First-principles data

[DFT-PBEsol] GaAl4P4As (Imm2), (100) surface, 3.9 Å film: calculated band gap Eg = 2.06 eV
[HSEsol] La6GaSn2, (10-10) film, about 7 Å thick (on the ordered crystal's own axes), with Sc for the outermost La: electronic DOS in a window of about ±0.2 eV centered on the Fermi energy = 0.741 states/eV per atom
[DFT-r2SCAN] rock-salt AgCl (Fm-3m): mean atomic volume = 21.3 Å3/atom; vs experiment: volume = 21.33 Å³/atom (diffraction)
[DFT-PBEsol] TaPd6Bi (P4/mmm), Cd substituting for Pd (next to 8 Pd and 4 Ta), 1 in 24: electronic DOS in a window of about ±0.4 eV centered on the Fermi energy = 0.640 states/eV per atom